DFT results

Formula & Space group & Case & measured & Method & Mean atomic volume [Å³/atom] \\
\hline
AgSn2Se3 & C2/m & C2/m order & - & GGA-PBEsol & 24 \\
V$_{4}$N & Pm$\bar{3}$m & under biaxial strain of -0.5% in the (110) plane & - & MACE-MPA-0 (machine-learned potential) & 12 \\
Hg$_{2}$Cd$_{3}$S$_{3}$Te$_{2}$ & R3m & - & - & r2SCAN meta-GGA & 29 \\
Nb$_{3}$AlN$_{2}$ & P6$_{3}$/mmc & under biaxial strain of -1% in the (0001) plane & - & SevenNet-0 (machine-learned potential) & 13 \\
C4Br6 & C2/m & - & - & HSE06+D3(BJ) & 30 \\
karelianite (V$_{2}$O$_{3}$) & - & under biaxial strain of +1% in the (11$\bar{2}$0) plane & unstrained V2O3 (R-3c): volume = 9.86 Å³/atom (diffraction) & MACE-MPA-0 (machine-learned potential) & 11 \\
Ba2PbGeO6 & P4/mmm & - & - & optB86b-vdW & 14 \\
TaRhAu & I4mm & under biaxial strain of -3.6% in the (001) plane & - & r2SCAN meta-GGA & 16 \\
Co$_{2}$Ir$_{6}$Ni & Fmmm & - & - & r2SCAN meta-GGA & 13 \\
ordered Al$_{0.875}$In$_{0.125}$P & P$\bar{3}$m1 & - & - & MS-PBEl & 17 \\
HfNb3In2 & P1 & -3% biaxial strain in the (001) plane & - & HSE06 hybrid DFT & 19 \\
Hf$_{6}$PtAl$_{2}$ & P$\bar{6}$2m & - & - & r2SCAN meta-GGA & 20 \\
ZrO$_{2}$ & Pbcn & - & ZrO2 (P21/c): volume = 11.74 Å³/atom (diffraction) & MACE-MPA-0 (machine-learned potential) & 13 \\
BeHg$_{3}$S$_{4}$ & P$\bar{4}$3m & under 2 GPa & - & HSE06 hybrid DFT & 22 \\
Rb2MgMnF6 & Fm-3m & spins alternating (111) planes & - & r2SCAN meta-GGA & 14 \\
C$_{6}$H$_{4}$BrNO & P2$_{1}$ & under 2 GPa & C6H4BrNO (P21) at ambient pressure: volume = 11.84 Å³/atom (100 K, diffraction) & rVV10 & 10 \\
ThSnSe3 & P21/m & - & - & SCAN & 28 \\
CoAuCuBi3 & P-3m1 & at 1.5 GPa & - & GGA-PBEsol & 21 \\
ordered ZnS$_{0.5}$Se$_{0.5}$ & Cm & under uniaxial strain of -0.5% in the [100] direction & - & Stillinger-Weber (force field) & 21 \\
FePt$_{2}$ & I4$_{1}$/amd & AFM, alternating (110) planes & - & HSE12s & 15 \\
ZrAgF6 & Fm-3m & - & - & r²SCAN-L & 19 \\
LuAgS2 & I41md & at 3 GPa & - & HSE06 hybrid DFT & 20 \\
CuSn$_{3}$O$_{4}$ & P4mm & under biaxial strain of -1% in the (001) plane & - & r²SCAN+rVV10 & 16 \\
Hf$_{2}$ZrGe$_{2}$ & P4/mbm & - & - & GGA-PBEsol & 19 \\